First-principles data

| Crystal | Symmetry | Method | Volume [Å³ per atom] | lab value |
|---|---|---|---|---|
| Ti8C2SeS | C222 | GGA-PBE | 16.1 | - |
| ZnCdIn4O8 | F-43m | DFT-LDA | 13.1 | - |
| Cs4I3Br | Im-3m | GGA-PBE | 49.0 | - |
| cubic potassium tantalate | - | SevenNet-0+D3(BJ) (machine-learned potential) | 12.9 | volume = 12.69 Å³/atom (298 K, diffraction) |
| beta-sodium aluminate | - | PET-OMat-S (machine-learned potential) | 12.7 | - |
| ThPd | Pnma | GGA-PBEsol | 23.5 | volume = 24.25 Å³/atom (diffraction) |
| body-centered cubic molybdenum | - | r²SCAN | 15.6 | volume = 15.57 Å³/atom (diffraction) |
| rocksalt strontium oxide | Fm-3m | GGA-PBEsol | 16.9 | volume = 17.19 Å³/atom (298 K, diffraction) |
| wurtzite cadmium sulfide | P63mc | GGA-PBEsol | 24.8 | volume = 25.12 Å³/atom (diffraction) |
| Si2CGe | Pmn21 | GGA-PBE | 15.2 | - |
| bcc indium | - | GGA-PBEsol | 25.8 | In (I4/mmm): volume = 26.02 Å³/atom (diffraction) |
| GaAlSb2 | Cm | GGA-PBE | 23.9 | - |
| SiGe | Cm | PET-MAD-S 1.6 (machine-learned potential) | 21.4 | - |
| PtZnAl4 | I422 | PET-OMat-S (machine-learned potential) | 16.2 | - |
| half-Heusler LiCdP | - | DFT-LDA | 17.7 | - |
| TiVO4 | Pc | SevenNet-l3i5 (machine-learned potential) | 10.5 | - |
| ScIn4AlN6 | Pm | r²SCAN | 11.8 | - |
| In2GaAlSbAs3 | Cm | GGA-PBEsol | 26.9 | - |
| Mg2Zn2S3Te | Amm2 | GGA-PBE | 24.0 | - |
| MgBiSbO6 | P42nm | r2SCAN+D3(BJ) | 11.8 | - |
| SnSiGe2 | P-4m2 | GGA-PBE | 25.7 | - |
| Zr4Ni3PdSn4 | P-43m | GGA-PBE | 20.0 | - |
| PtNiCu2 | Cm | EAM (force field) | 11.7 | - |
| MnCoP | Pnma | MACE-MPA-0 (machine-learned potential) | 11.3 | volume = 11.63 Å³/atom (diffraction) |